First-principles data

With CHGNet 0.3.0 (machine-learned potential), we obtain for BaCoCu2O4 [P4/mmm] (remark: without LO-TO splitting) a highest zone-center phonon of 545 cm-1.

Calculations on W3Mn [Fm-3m] with DFT-r2SCAN (remark: without LO-TO splitting) yield a highest zone-center phonon of 223 cm-1.

With DFT-PBEsol, we obtain for Au3AgBi2 [I4/mmm] (remark: without LO-TO splitting) a highest zone-center phonon of 141 cm-1.

With DFT-r2SCAN, we obtain for LaScTa2O8 [C2] (-3% biaxial strain in the (100) plane, other dimensions held) (remark: without LO-TO splitting) a highest zone-center phonon of 842 cm-1.

With DFT-r2SCAN, we obtain for InGa3AlSb5 [R3m] (+2% biaxial strain in the (0001) plane, other dimensions held) (remark: without LO-TO splitting) a highest zone-center phonon of 311 cm-1.

Calculations on Sc2ZnAl [P4/mmm] ((110)-plane biaxial strain: +3%, cell clamped out of plane) with DFT-PBEsol (remark: without LO-TO splitting) yield a highest zone-center phonon of 256 cm-1.

Calculations on MgZn3O4 [Cmcm] with DFT-PBEsol (remark: without LO-TO splitting) yield a highest zone-center phonon of 590 cm-1.

With PET-OMat-S (machine-learned potential), we obtain for Cu2ZnZrS2Te2 [Fmm2] (at 4 GPa) (remark: without LO-TO splitting) a highest zone-center phonon of 405 cm-1.

Calculations on Ti3C2V [P6_3/mmc] with DFT-HSE06 (remark: without LO-TO splitting) yield a highest zone-center phonon of 703 cm-1.

Calculations on Ba2CdWO6 [I4/m] (P = 6 GPa) with DFT-r2SCAN (remark: without LO-TO splitting) yield a highest zone-center phonon of 866 cm-1. Measurements on Ba2CdWO6 (Fm-3m) at ambient pressure find a highest zone-centre phonon of 845 cm⁻¹ (powder, Raman).

With r2SCAN+D3(BJ), we obtain for SrV2O6 [C2/m] (biaxially strained by +1.6% in the (010) plane) (remark: without LO-TO splitting) a highest zone-center phonon of 933 cm-1.

Calculations on PtAu5 [C2/m] (P = 4 GPa) with DFT-PBEsol (remark: without LO-TO splitting) yield a highest zone-center phonon of 173 cm-1.

Calculations on Ba3LaO4 [I4/mmm] with DFT-PBEsol (remark: without LO-TO splitting) yield a highest zone-center phonon of 326 cm-1.

Calculations on NiAg5 [Cmmm] with MACE-MPA-0 (machine-learned potential) (remark: without LO-TO splitting) yield a highest zone-center phonon of 162 cm-1.

Calculations on K2TeCl4 [I4/mmm] with DFT-PBEsol (remark: without LO-TO splitting) yield a highest zone-center phonon of 259 cm-1.

Calculations on BeCdZn2Se4 [Pmm2] with DFT-PBEsol (remark: without LO-TO splitting) yield a highest zone-center phonon of 491 cm-1.

With MACE-MPA-0 (machine-learned potential), we obtain for LiZn2ScSe4 [I-42m] (in the LiZn2GaSe4 lattice) (remark: without LO-TO splitting) a highest zone-center phonon of 367 cm-1.

Calculations on TiMo2Mn [F-43m] with DFT-PBEsol (remark: without LO-TO splitting) yield a highest zone-center phonon of 293 cm-1.

Calculations on Cd3Hg2Te5 [R3m] with DFT-r2SCAN (remark: without LO-TO splitting) yield a highest zone-center phonon of 153 cm-1.

Calculations on Sn2PbSi5 [P-42m] (in the Sn2GeSi5 lattice) with SevenNet-0 (machine-learned potential) (remark: without LO-TO splitting) yield a highest zone-center phonon of 457 cm-1.

Calculations on Ge3Ga3Sb3SeS2 [P31m] (under uniaxial strain of +1% in the [11-20] direction) with rVV10 (remark: without LO-TO splitting) yield a highest zone-center phonon of 266 cm-1.

With DFT-r2SCAN, we obtain for In3GaP4 [P-4m2] (remark: without LO-TO splitting) a highest zone-center phonon of 349 cm-1.

Calculations on Hf2V2CN3 [Cmmm] with DFT-PBEsol (remark: without LO-TO splitting) yield a highest zone-center phonon of 750 cm-1.

With DFT-r2SCAN, we obtain for Cu3TaS3Te [R3m] (applied [0001]–[1-100] shear of +2.25%) (remark: without LO-TO splitting) a highest zone-center phonon of 417 cm-1.

With HSE12s, we obtain for Ni2CuAl3 [P-3m1] (remark: without LO-TO splitting) a highest zone-center phonon of 341 cm-1.

Calculations on hexagonal BN (applied [11-20]–[0001] shear of +1.2%) with DFT (LDA) (remark: doubtful: differences from other cells or methods may come from unequal k-meshes, smearings or other settings; without LO-TO splitting) yield a highest zone-center phonon of 1378 cm-1. In the lab, unstrained BN (hexagonal, P63/mmc) shows a highest zone-centre phonon of 1370 cm⁻¹ (Lorentz oscillator parameters from literature infrared data).

Calculations on Al2InGa [P4/mmm] with DFT-HSE06 (remark: without LO-TO splitting) yield a highest zone-center phonon of 211 cm-1.

With HSE06+D3(BJ), we obtain for NaNbOCl4 [C2] (remark: without LO-TO splitting) a highest zone-center phonon of 745 cm-1.

Calculations on CaYSeS [R3m] with DFT-PBEsol (remark: without LO-TO splitting) yield a highest zone-center phonon of 280 cm-1.

Calculations on CdInPTe [R3m] with PET-OMAD-S (machine-learned potential) (remark: without LO-TO splitting) yield a highest zone-center phonon of 285 cm-1.

With DFT-r2SCAN, we obtain for KNa2Ag3SbP [R3m] (remark: without LO-TO splitting) a highest zone-center phonon of 313 cm-1.

With DFT-r2SCAN, we obtain for CsCu2BiCl6 [R-3] (at 0.5 GPa) (remark: without LO-TO splitting) a highest zone-center phonon of 274 cm-1.